First-principles data

compound & symmetry & functional & result & experimental value \\
\hline
Sr3B2S6 & No. 15 & HSE06 hybrid DFT & calculated Eg^dir 3.28 eV & - \\
hexagonal Y2O2S & - & HSE06 hybrid DFT & calculated Eg^dir 4.39 eV & - \\
SrLiP & No. 194 & HSE06 hybrid DFT & calculated Eg^dir 2.17 eV; calculated band-gap energy (incl. SOC) 2.05 eV & - \\
KTlSiSe3 & C2/m & HSE06 hybrid DFT & calculated Eg^dir 2.90 eV; calculated band-gap energy (incl. SOC) 2.45 eV & - \\
CuAg2SbS4 & No. 121 & HSE06 hybrid DFT & calculated Eg^dir 0.69 eV & - \\
InGaSeS2 & Cmc21 & HSE06 hybrid DFT & calculated Eg^dir 2.54 eV; calculated band-gap energy (incl. SOC) 2.37 eV & - \\
MnZn3Se4 & No. 215 & HSE06 hybrid DFT & calculated Eg^dir 2.47 eV & - \\
V4CuO11 & No. 8 & r2SCAN+U & calculated Eg^dir 1.06 eV & - \\
InGeTe3 & R-3 & HSE06 hybrid DFT & calculated Eg^dir 1.28 eV & - \\
NaCl-type LiH & - & r2SCAN meta-GGA & calculated Eg^dir 3.63 eV & - \\
Sr3Ir2O7 & P2/c & HSE06 hybrid DFT & calculated Eg^dir 1.34 eV & Sr3Ir2O7 (I4/mmm): smallest direct gap 0.3 eV (single crystal, 10 K, optical conductivity from ab-plane reflectivity) \\
ReNaO4 & No. 14 & HSE06 hybrid DFT & calculated Eg^dir 5.79 eV & - \\
Y3NTe3 & P21/c & HSE06 hybrid DFT & calculated Eg^dir 1.82 eV & - \\
ordered MgTe0.5Se0.5 & No. 115 & HSE06 hybrid DFT & calculated Eg^dir 2.82 eV; calculated band-gap energy (incl. SOC) 2.56 eV & - \\
BaSO4 & No. 141 & HSE06 hybrid DFT & calculated Eg^dir 7.74 eV & - \\
hexagonal InFeO3 & - & HSE06 hybrid DFT & calculated Eg^dir 3.09 eV; volumetric mass density 6.19 g/cm^3; energy above the lowest-energy combination of other phases 8 meV atom⁻¹ & - \\